Computed values

When C16H4Cl4N4 (P-1) is measured, the volume is 12.89 Å³/atom (296 K, diffraction). We ran r2SCAN+D3(BJ)-ATM on C$_{16}$H$_4$Cl$_4$N$_4$ (P$\bar{1}$) and found that its average volume per atom is 13 Å^3/atom.
As measured, Al (Fm-3m) has a volume of 16.41 Å³/atom (diffraction). We ran EAM (force field) on Al (aluminium) (Fm$\bar{3}$m) and found that its average volume per atom is 17 Å^3/atom.
When Al$_7$Sb$_5$As$_2$ (R3m) is calculated with r²SCAN, the average volume per atom is 28 Å^3/atom.
When Ba2Pb2Sb2O (I4/mmm) is calculated with GGA-PBEsol, the average volume per atom is 31 Å^3/atom.
We ran HSE on Al$_4$In$_2$As$_5$Sb (P3m1) (at 2 GPa) and found that its average volume per atom is 25 Å^3/atom.
As measured, HgS (F-43m) has a volume of 25.05 Å³/atom (diffraction). We ran PET-OMAD-S (machine-learned potential) on metacinnabar (mercury(II) sulfide) and found that its average volume per atom is 25 Å^3/atom.
When ordered NbW$_{0.5}$Mo$_{0.5}$ (P4/mmm) is calculated with r²SCAN, the average volume per atom is 17 Å^3/atom.
We ran HSE on InPt$_2$ (P6$_3$/mmc) (at 5 GPa) and found that its average volume per atom is 16 Å^3/atom.
Experimentally, UCoGa5 (P4/mmm) has a volume of 17.24 Å³/atom (diffraction). We ran DFT-LDA on UCoGa5 (P4/mmm) and found that its average volume per atom is 16 Å^3/atom.
When YNbN2 (P3m1) (P3m1 order with 25% unlike pairs) is calculated with r²SCAN, the average volume per atom is 12 Å^3/atom.
We ran GGA-PBEsol on Pt2Ni3Sn4 (P3m1) and found that its average volume per atom is 17 Å^3/atom.
We ran GGA-PBEsol on Y2Pt2In (P4/mbm) and found that its average volume per atom is 21 Å^3/atom.
When ordered MgHfSb$_{0.5}$As$_{0.5}$ (Cmcm) is calculated with GGA-PBEsol, the average volume per atom is 21 Å^3/atom.
We ran PET-OMat-S (machine-learned potential) on H$_2$V$_2$O$_5$ (C2/m) and found that its average volume per atom is 10 Å^3/atom.
Measurements on unstrained C22F14 (P21/c) find a volume of 11.07 Å³/atom (173 K, diffraction). When C$_{22}$F$_{14}$ (tetradecafluoropentacene) (P2$_1$/c) (-3% biaxial strain in the (010) plane) is calculated with PET-MAD-S 1.6+D3(BJ) (machine-learned potential), the average volume per atom is 11 Å^3/atom.
When PtVS$_4$ (P2/m) is calculated with rev-vdW-DF2, the average volume per atom is 18 Å^3/atom.
We ran MACE-MPA-0 (machine-learned potential) on MgSrS$_2$ (Pmmn) and found that its average volume per atom is 24 Å^3/atom.
We ran SCAN+rVV10 on PtAuPb2 (Pmma) and found that its average volume per atom is 23 Å^3/atom.
When BaSrNb4O12 (P2/m) (-1.2% biaxial strain in the (100) plane) is calculated with r²SCAN, the average volume per atom is 13 Å^3/atom.
When FeSr$_2$AsO$_6$ (I4/m) (spins alternating (101) planes) is calculated with GGA-PBEsol, the average volume per atom is 11 Å^3/atom.
We ran r2SCAN+D3(BJ) on AuBF$_5$ (P4/n) and found that its average volume per atom is 13 Å^3/atom.
When Lu2AsBi (P4/nmm) is calculated with MACE-MPA-0 (machine-learned potential), the average volume per atom is 30 Å^3/atom.
We ran DFT-LDA on Ni$_2$ZrSrSb$_2$ (R3m) and found that its average volume per atom is 21 Å^3/atom.
When Zr5S4Se6 (C2/m) is calculated with r2SCAN+D3(BJ), the average volume per atom is 24 Å^3/atom.
We ran r²SCAN on ordered Sn$_{0.5}$Si$_3$Ge$_{2.5}$C (R3m) (at 1.5 GPa) and found that its average volume per atom is 19 Å^3/atom.
We ran DFT-LDA on Hf2ZrSe3Te3 (P3m1) and found that its average volume per atom is 26 Å^3/atom.
When Mn3FeB3C (Pm) (+2.4% biaxial strain in the (001) plane) is calculated with GGA-PBEsol, the average volume per atom is 8 Å^3/atom.
We ran r²SCAN on In3AlAs3P (P3m1) and found that its average volume per atom is 26 Å^3/atom.
When SiTe$_2$ (silicon ditelluride) (Pa$\bar{3}$) is calculated with PET-OMat-S (machine-learned potential), the average volume per atom is 27 Å^3/atom.
Experiment gives MnTe (P63/mmc) a volume of 26.62 Å³/atom (diffraction). We ran r2SCAN+rVV10 on MnTe (manganese monotelluride) (R$\bar{3}$m) and found that its average volume per atom is 24 Å^3/atom.
When BiAgRb$_2$F$_6$ (Fm$\bar{3}$m) is calculated with SCAN+rVV10, the average volume per atom is 19 Å^3/atom.
When MoSe$_2$ (molybdenum(IV) selenide) (R$\bar{3}$m) is calculated with rev-vdW-DF2, the average volume per atom is 20 Å^3/atom.